DFT results

MVS run on Cu2SrO3 (Cmmm), shear strain of +3.6% between the [001] and [010] directions finished: D(E) averaged from about 0.2 eV below to about 0.2 eV above EF = 0.301 states/eV per atom
optB88-vdW+U+SOC run on ZnAgGd2 (P4/mmm), (001) biaxial strain, ε = +2% finished: D(E) averaged from about 0.2 eV below to about 0.2 eV above EF = 0.724 states/eV per atom, largest local spin magnetic moment μ_spin = 6.976 μ_B, maximum absolute site-resolved orbital moment m_orb = 0.004 μ_B
SCAN run on V5Ge (Cmmm) finished: D(E) averaged from about 0.2 eV below to about 0.2 eV above EF = 0.854 states/eV per atom
HSE06 run on Ti4Si3O (Cmmm) finished: D(E) averaged from about 0.2 eV below to about 0.2 eV above EF = 0.422 states/eV per atom, isotropic shear modulus μ (Hill approximation) = 46.83 GPa, polycrystalline Young's modulus (Hill) = 124.2 GPa, Hill-averaged Poisson ratio = 0.326, longitudinal sound speed in the polycrystalline material = 6.628 km s⁻¹, transverse sound velocity vt of the polycrystalline aggregate = 3.367 km s⁻¹
HSE06 run on PtPdSi2 (P4mm) finished: D(E) averaged from about 0.2 eV below to about 0.2 eV above EF = 0.131 states/eV per atom
PBEsol run on Pd5Ir (C2/m) (remark: doubtful) finished: D(E) averaged from about 0.2 eV below to about 0.2 eV above EF = 1.730 states/eV per atom
HSE06 run on NbPd2 (Immm), +1% uniaxial strain along [100] finished: D(E) averaged from about 0.2 eV below to about 0.2 eV above EF = 0.476 states/eV per atom, mean carrier speed at the Fermi energy = 6.665 10⁵ m/s, strain energy per atom = 0.480 meV atom⁻¹, axial stress under uniaxial loading (tensile positive) = 1.253 GPa
vdW-DF-C09 run on Mo5NbTi4 (P4/mmm) finished: D(E) averaged from about 0.2 eV below to about 0.2 eV above EF = 1.486 states/eV per atom
HSE06 run on CoCuMo (P2_1/m) finished: D(E) averaged from about 0.2 eV below to about 0.2 eV above EF = 0.229 states/eV per atom
HSE06 run on In3Pt2 (P-3m1) finished: D(E) averaged from about 0.2 eV below to about 0.2 eV above EF = 0.201 states/eV per atom
WC run on LiPt3Sr2Sb4 (P-4m2) finished: D(E) averaged from about 0.2 eV below to about 0.2 eV above EF = 0.360 states/eV per atom
N12 run on Ni3CrS6 (R-3), cell parameters taken from CrMn3S6 finished: D(E) averaged from about 0.2 eV below to about 0.2 eV above EF = 0.734 states/eV per atom, DOS spin polarization near EF = 7.07 %, largest local spin magnetic moment μ_spin = 1.814 μ_B
WC run on Fe3Ge (Pm-3m) finished: D(E) averaged from about 0.2 eV below to about 0.2 eV above EF = 0.768 states/eV per atom, mean carrier speed at the Fermi energy = 2.352 10⁵ m/s, DOS spin polarization near EF = -61.11 %, largest local spin magnetic moment μ_spin = 2.110 μ_B; vs measured: ordered moment 2.2 μB (for Fe, magnetization and Mossbauer spectroscopy)
r2SCAN+D3(BJ) run on Nb2WS6 (P-6m2) finished: D(E) averaged from about 0.2 eV below to about 0.2 eV above EF = 0.580 states/eV per atom
r2SCAN run on V5Se2S2 (C2/m), (001) biaxial strain, ε = +3.6% finished: D(E) averaged from about 0.2 eV below to about 0.2 eV above EF = 0.687 states/eV per atom, strain energy per atom = 26.64 meV atom⁻¹, average in-plane stress (σxx + σyy)/2 (tensile > 0) = 7.268 GPa
AM05 run on HgFe4Ta (F-43m), cell parameters taken from TaFe4Zn finished: D(E) averaged from about 0.2 eV below to about 0.2 eV above EF = 0.737 states/eV per atom, DOS spin polarization near EF = 2.06 %, largest local spin magnetic moment μ_spin = 1.679 μ_B
r2SCAN run on TiSc3O (Pm-3m) (remark: not the ground state) finished: D(E) averaged from about 0.2 eV below to about 0.2 eV above EF = 0.836 states/eV per atom, DOS spin polarization near EF = -39.40 %
PBEsol run on Ga4N2AsSb (P-4m2) finished: D(E) averaged from about 0.2 eV below to about 0.2 eV above EF = 0.263 states/eV per atom
HISS run on Ga2Ni2Sr (Fddd) finished: D(E) averaged from about 0.2 eV below to about 0.2 eV above EF = 0.371 states/eV per atom, total energy with respect to the I4/mmm structure = -30.55 meV atom⁻¹
r2SCAN run on AuPd4Ba2Sb3 (P-4m2) finished: D(E) averaged from about 0.2 eV below to about 0.2 eV above EF = 0.482 states/eV per atom
LDA run on LaCu2NaP2 (P-3m1) finished: D(E) averaged from about 0.2 eV below to about 0.2 eV above EF = 0.136 states/eV per atom
SCAN run on cubic perovskite BaNbO3 (Pm-3m), at 3 GPa finished: D(E) averaged from about 0.2 eV below to about 0.2 eV above EF = 0.252 states/eV per atom
LDA run on AlLu4Mg3 (P4/mmm), (001) biaxial strain, ε = +1.2% finished: D(E) averaged from about 0.2 eV below to about 0.2 eV above EF = 0.885 states/eV per atom
LDA run on ZrSn2S4Te2 (P-3m1) finished: D(E) averaged from about 0.2 eV below to about 0.2 eV above EF = 0.301 states/eV per atom
PBEsol run on BiCu3Te4 (P-43m) finished: D(E) averaged from about 0.2 eV below to about 0.2 eV above EF = 0.589 states/eV per atom
PBEsol run on Al5NiCuCo2Ru (Amm2) finished: D(E) averaged from about 0.2 eV below to about 0.2 eV above EF = 0.405 states/eV per atom
PBEsol run on Ru4RhHf5 (P4/mmm), +2% biaxial (001) strain at constant perpendicular cell length (remark: doubtful) finished: D(E) averaged from about 0.2 eV below to about 0.2 eV above EF = 0.399 states/eV per atom
PBEsol run on BiAlS (Cmc2_1), (001) biaxial strain, ε = -1% finished: D(E) averaged from about 0.2 eV below to about 0.2 eV above EF = 0.124 states/eV per atom, average in-plane stress (σxx + σyy)/2 (tensile > 0) = -0.924 GPa
WC run on Ta5Nb3 (P4/mmm), cell parameters taken from V3Ta5 finished: D(E) averaged from about 0.2 eV below to about 0.2 eV above EF = 1.275 states/eV per atom
r2SCAN+SOC run on delafossite CoPtO2, uniaxial [1-100] strain of -2% finished: D(E) averaged from about 0.2 eV below to about 0.2 eV above EF = 0.118 states/eV per atom
r2SCAN run on Mo3Co3Cu (R3m), at 8 GPa finished: D(E) averaged from about 0.2 eV below to about 0.2 eV above EF = 0.752 states/eV per atom, DOS spin polarization near EF = -20.24 %, largest local spin magnetic moment μ_spin = 1.673 μ_B
BLYP run on Au3Sn (Pmmn) finished: D(E) averaged from about 0.2 eV below to about 0.2 eV above EF = 0.236 states/eV per atom